{"formula": "As₂O₆Pd", "sg": "P3̄1m", "xc": "r²SCAN", "lattice constant a [Å]": 4.854, "lattice constant c [Å]": 4.652, "density [g/cm³]": 6.161, "mean distance to the nearest neighbour [Å]": 1.883, "shortest distance from Pd to its first shell of neighbours [Å]": 2.222, "longest distance from Pd to its first shell of neighbours [Å]": 2.222, "observed": "a = 4.82, c = 4.665 Å (290 K, X-ray powder diffraction)"}
{"formula": "STe₇W₄", "sg": "Pm", "case": "-1.5% biaxial strain in the (001) plane", "xc": "r2SCAN+D3(BJ)", "lattice constant a [Å]": 6.073, "lattice constant b [Å]": 3.402, "lattice constant c [Å]": 14.36, "density [g/cm³]": 9.302, "mean distance to the nearest neighbour [Å]": 2.678, "shortest distance from W to its first shell of neighbours [Å]": 2.501}
{"formula": "Ti5Ni3", "sg": "P4/mmm", "case": "-2.4% biaxial strain in the (001) plane", "xc": "r²SCAN", "lattice constant a [Å]": 2.904, "lattice constant c [Å]": 13.35, "density [g/cm³]": 6.128, "mean distance to the nearest neighbour [Å]": 2.589, "shortest distance from Ti to its first shell of neighbours [Å]": 2.542, "longest distance from Ti to its first shell of neighbours [Å]": 3.503}
{"formula": "HgNaSe", "sg": "C2/m", "case": "+2% uniaxial strain along [001]", "xc": "PBEsol", "lattice constant a [Å]": 7.269, "lattice constant b [Å]": 5.348, "lattice constant c [Å]": 8.575, "density [g/cm³]": 6.040, "mean distance to the nearest neighbour [Å]": 2.628, "shortest distance from Hg to its first shell of neighbours [Å]": 2.511}
{"formula": "Ti2VSSe5", "sg": "P3m1", "xc": "rev-vdW-DF2", "lattice constant a [Å]": 3.447, "lattice constant c [Å]": 17.88, "density [g/cm³]": 5.177, "mean distance to the nearest neighbour [Å]": 2.504, "shortest distance from S to its first shell of neighbours [Å]": 2.374, "longest distance from S to its first shell of neighbours [Å]": 2.374}
{"formula": "AgSn₂Te₃", "sg": "Immm", "xc": "r²SCAN", "lattice constant a [Å]": 4.381, "lattice constant b [Å]": 6.150, "lattice constant c [Å]": 13.00, "density [g/cm³]": 6.903, "mean distance to the nearest neighbour [Å]": 3.053}
{"formula": "Pd2CuSn", "sg": "Fm-3m", "case": "at 4 GPa", "xc": "r²SCAN", "lattice constant a [Å]": 6.217, "density [g/cm³]": 10.92, "mean distance to the nearest neighbour [Å]": 2.692, "observed": "Pd2CuSn (cabriite, Pmmm) at ambient pressure: density 10.73 g/cm³ (X-ray density)"}
{"formula": "LaNd₂OSn", "sg": "P4/mmm", "case": "-1% biaxial strain in the (001) plane", "xc": "PBEsol", "lattice constant a [Å]": 4.811, "lattice constant c [Å]": 5.022, "density [g/cm³]": 8.031, "mean distance to the nearest neighbour [Å]": 2.626, "shortest distance from O to its first shell of neighbours [Å]": 2.405, "longest distance from O to its first shell of neighbours [Å]": 2.511}
{"formula": "Al₃GaP₄S₁₂Se₄", "sg": "P1", "case": "-0.5% biaxial strain in the (001) plane", "xc": "r²SCAN", "lattice constant a [Å]": 7.987, "lattice constant b [Å]": 8.804, "lattice constant c [Å]": 9.937, "density [g/cm³]": 2.859, "mean distance to the nearest neighbour [Å]": 2.114, "shortest distance from Al to its first shell of neighbours [Å]": 2.271}
{"formula": "Co5Ni2Ge4", "sg": "P3m1", "xc": "r²SCAN", "lattice constant a [Å]": 3.955, "lattice constant c [Å]": 9.905, "density [g/cm³]": 8.693, "mean distance to the nearest neighbour [Å]": 2.352}
{"formula": "CaYCo", "sg": "Cmcm", "case": "no spin", "xc": "r²SCAN", "lattice constant a [Å]": 3.932, "lattice constant b [Å]": 21.74, "lattice constant c [Å]": 3.842, "density [g/cm³]": 3.801, "mean distance to the nearest neighbour [Å]": 2.846}
{"formula": "CGe₄SiSn₄", "sg": "P1", "case": "at 1 GPa", "xc": "r²SCAN", "lattice constant a [Å]": 5.759, "lattice constant b [Å]": 6.957, "lattice constant c [Å]": 7.033, "density [g/cm³]": 5.671, "mean distance to the nearest neighbour [Å]": 2.296, "shortest distance from C to its first shell of neighbours [Å]": 1.893}
{"formula": "OS₂Se₃Sn₄Te₂", "sg": "Pm", "xc": "r2SCAN+rVV10", "lattice constant a [Å]": 6.469, "lattice constant b [Å]": 3.779, "density [g/cm³]": 5.681, "mean distance to the nearest neighbour [Å]": 2.571, "β of the conventional cell [°]": 90.68, "shortest distance from S to its first shell of neighbours [Å]": 2.585}
{"formula": "Co3Ir2Si5", "sg": "C2/m", "case": "-0.8% uniaxial strain along [100]", "xc": "r²SCAN", "lattice constant a [Å]": 12.94, "lattice constant b [Å]": 3.626, "lattice constant c [Å]": 5.339, "density [g/cm³]": 9.797, "mean distance to the nearest neighbour [Å]": 2.316, "shortest distance from Ir to its first shell of neighbours [Å]": 2.369}
{"formula": "CoPt₆Sn", "sg": "P4/mmm", "case": "-1% biaxial strain in the (001) plane", "xc": "PBEsol", "lattice constant a [Å]": 3.878, "lattice constant c [Å]": 7.983, "density [g/cm³]": 18.64, "mean distance to the nearest neighbour [Å]": 2.715, "shortest distance from Co to its first shell of neighbours [Å]": 2.706, "longest distance from Co to its first shell of neighbours [Å]": 2.742}
{"formula": "Au", "sg": "I4/mmm", "xc": "PBEsol", "remark": "doubtful: the k-mesh, or the interpolation on it, may be too coarse", "lattice constant a [Å]": 3.469, "lattice constant c [Å]": 2.895}